Simulation summary

| Compound | Symmetry | Case | Method | Remark | Result | experiment |
|---|---|---|---|---|---|---|
| Mg2Si | I4/mcm | - | DFT (PBE) | - | mass density 2.16 g/cm^3; E_compound − E_competing phases 140 meV/atom; atomization energy per atom 2.54 eV/atom; total DOS at the Fermi energy 0.40 per eV per atom | Mg2Si (Fm-3m): density 2 g/cm³ (300 K, X-ray) |
| LiPN2 | I-42d | - | r2SCAN+rVV10 | - | bulk elastic modulus 148 GPa | - |
| WBe2C2 | P6_3/mmc | - | r2SCAN+rVV10 | - | mass density 9.33 g/cm^3; atomization energy per atom 6.55 eV/atom | - |
| Y5CdAs4 | I4/m | - | r2SCAN meta-GGA | - | bulk elastic modulus 73 GPa | - |
| RbSm(CO3)2 | C2/c | - | r2SCAN+rVV10 | - | shear modulus G 25 GPa; Young's modulus 67 GPa | - |
| SrLaFe2O6 | Cm | - | r2SCAN+U | the magnetic order is undecided | net spin moment 0.00 Bohr magnetons per atom | - |
| Fe2NiPt2 | Imm2 | - | r2SCAN meta-GGA | - | mean atomic volume 13.3 Å3/atom | - |
| NbPt3 | P63/mmc | - | DFT (PBE) | - | mass density 17.65 g/cm^3; E_compound − E_competing phases 21 meV/atom; atomization energy per atom 6.55 eV/atom; total DOS at the Fermi energy 0.61 per eV per atom | - |
| M'-holmium tantalate | - | - | DFT (PBE) | - | ΔHf -3.27 eV/atom | - |
| CuUO4 | P21/c | - | r2SCAN meta-GGA | - | net spin moment 0.00 Bohr magnetons per atom | - |
| CrCoAs | P-62m | nonmagnetic calculation | r2SCAN meta-GGA | - | mean atomic volume 12.0 Å3/atom | - |
| Rb3Sb7 | R3m | - | HSE06 hybrid DFT | - | computed energy gap 1.13 eV | - |
| RhSiP | Pmn21 | - | r2SCAN meta-GGA | - | ΔHf -0.57 eV/atom | - |
| iron phosphate (FePO4) | P1 | - | r2SCAN+U | - | mean atomic volume 18.4 Å3/atom | FePO4 (P3121): volume 13.66 Å³/atom (293 K, diffraction) |
| La5Ni2Al3 | Cmcm | - | r2SCAN meta-GGA | - | mean atomic volume 25.7 Å3/atom | - |
| Cs2Cr3ZrO12 | R32 | - | r2SCAN meta-GGA | - | ΔHf -2.25 eV/atom | - |
| ZrNbB4 | P6/mmm | - | r2SCAN meta-GGA | - | mass density 6.47 g/cm^3; E_compound − E_competing phases -5 meV/atom; atomization energy per atom 7.06 eV/atom; total DOS at the Fermi energy 0.23 per eV per atom | - |
| Li3ScO3 | P-31m | - | r2SCAN meta-GGA | - | net spin moment 0.00 Bohr magnetons per atom | - |
| LiLuSn | F-43m | - | r2SCAN meta-GGA | - | mean atomic volume 22.4 Å3/atom | - |
| Cu2NiSnS5 | R3m | - | r2SCAN meta-GGA | - | net spin moment 0.00 Bohr magnetons per atom | - |
| C5H2NBrCl4 | P1 | - | r2SCAN+D4 | - | ΔHf -0.04 eV/atom | - |
| alpha-FeSO4 | Cmcm | - | HSE06 hybrid DFT | - | net spin moment 0.00 Bohr magnetons per atom | - |
| CaZnPb | P3m1 | - | r2SCAN meta-GGA | - | mean atomic volume 25.6 Å3/atom | - |
| Gd2AuGe | Amm2 | - | r2SCAN meta-GGA | - | shear modulus G 40 GPa; Young's modulus 103 GPa | - |
| sodium antimonate (NaSbO3) | C2/m | - | optB86b-vdW | - | net spin moment 0.00 Bohr magnetons per atom | - |
| Cs2Cu3ZrF12 | R-3m | - | HSE06 hybrid DFT | - | highest magnetic moment on any atom 0.83 μB; magnetisation μ0M 0.04 T; magnetic energy difference ΔE = E_other − EFM (lowest-energy other order) -20 meV per magnetic atom | - |
| EuMgF4 | Cmcm | - | r2SCAN meta-GGA | - | mean atomic volume 12.9 Å3/atom | - |
| RbLi4AlO4 | C2221 | - | r2SCAN meta-GGA | - | ΔHf -2.25 eV/atom | - |
| Tc3Os | P6_3/mmc | - | r2SCAN meta-GGA | - | bulk elastic modulus 350 GPa | - |
| Se8IBr | P1 | - | r2SCAN+D4 | - | εs 9.9 | - |
| Eu2CrTaO6 | Fm-3m | - | r2SCAN+U | - | mean atomic volume 12.3 Å3/atom | - |
| CoGeP | F-43m | - | r2SCAN meta-GGA | - | ΔHf -0.07 eV/atom | - |